{"formula": "monoclinic CrFe3P2", "sg": "Pm, monoclinic", "xc": "PBE", "ΔHf [eV atom⁻¹]": -0.50}
{"formula": "CsKMgSe2", "sg": "P-4m2", "case": "at 4.5 GPa", "xc": "PBEsol", "electron effective mass [m₀]": 0.40}
{"formula": "trigonal NbW3S7Se", "sg": "P3m1, trigonal", "case": "+2% [1-100] uniaxial strain", "xc": "PBE", "DOS near EF (about ±0.4 eV) [states/eV per atom]": 0.190}
{"formula": "orthorhombic LiGaNb2O6", "sg": "Pmm2, orthorhombic", "case": "external pressure of 8 GPa", "xc": "r2SCAN", "DOS near EF (about ±0.2 eV) [states/eV per atom]": 0.401}
{"formula": "trigonal IrNi2Si6", "sg": "P-3m1, trigonal", "xc": "SevenNet-0 (machine-learned potential)", "ΔHf [eV atom⁻¹]": -0.42}
{"formula": "CoCu", "sg": "P-6m2", "case": "-1.6% biaxial strain in the (11-20) plane", "xc": "r2SCAN", "magnetization M [μB/atom]": 0.88}
{"formula": "orthorhombic AlB3N4", "sg": "Imm2, orthorhombic", "case": "external pressure of 1.5 GPa", "xc": "GFN1-xTB (tight binding)", "remark": "doubtful: it relaxed to a cell whose proportions differ from the given one's by over 8%", "reciprocal of the direction-averaged inverse hole effective mass [m₀]": 2.326}
{"formula": "Cu", "case": "(110) biaxial strain, ε = -1.5%", "xc": "PBE", "volume [Å3/atom]": 11.8, "experimental value": "unstrained Cu (Fm-3m): volume 11.58 Å³/atom (diffraction)"}
{"formula": "chalcopyrite AgGaTe2", "xc": "LDA", "minimum optical phonon frequency ω_min at the Γ point (imaginary modes negative) [cm^-1]": 32.08}
{"formula": "rhombohedral BiFeO3", "sg": "R3c, rhombohedral", "xc": "PBE+U", "largest on-site spin moment [μB]": 3.812, "experimental value": "ordered moment 3.75 μB (R3c, for Fe)"}
{"formula": "monoclinic CsNa3Se6", "sg": "Cm, monoclinic", "xc": "PBEsol", "reciprocal of the direction-averaged inverse hole effective mass [m₀]": 1.363}
{"formula": "B1 ZrN", "xc": "AM05", "volume [Å3/atom]": 11.8, "experimental value": "volume 11.99 Å³/atom (diffraction)"}
{"formula": "tetragonal LaNbO4", "sg": "P-4m2, tetragonal", "xc": "r2SCAN", "remark": "doubtful", "electron effective mass [m₀]": 0.73}
{"formula": "hexagonal WMo3Ni4", "sg": "P-6m2, hexagonal", "xc": "MACE-MPA-0 (machine-learned potential)", "Hill shear modulus [GPa]": 43.07, "isotropic Young's modulus in the Voigt–Reuss–Hill (VRH) scheme [GPa]": 122.7, "second-order elastic constant C11 [GPa]": 336.2, "second-order elastic constant C12 [GPa]": 296.6, "second-order elastic constant C13 [GPa]": 194.6, "second-order elastic constant C33 [GPa]": 409.2}
{"formula": "WGePbO6", "sg": "P2", "case": "at 2 GPa", "xc": "PET-OMAD-S (machine-learned potential)", "volume [Å3/atom]": 17.2}
{"formula": "Zn5S4Se", "sg": "I-4m2", "case": "+2.4% biaxial strain in the (001) plane", "xc": "optB88-vdW", "reciprocal of the direction-averaged inverse hole effective mass [m₀]": 0.357, "energy difference ΔE with respect to the unstrained lattice [meV/atom]": 5.699, "average in-plane stress (tensile positive) [GPa]": 1.768}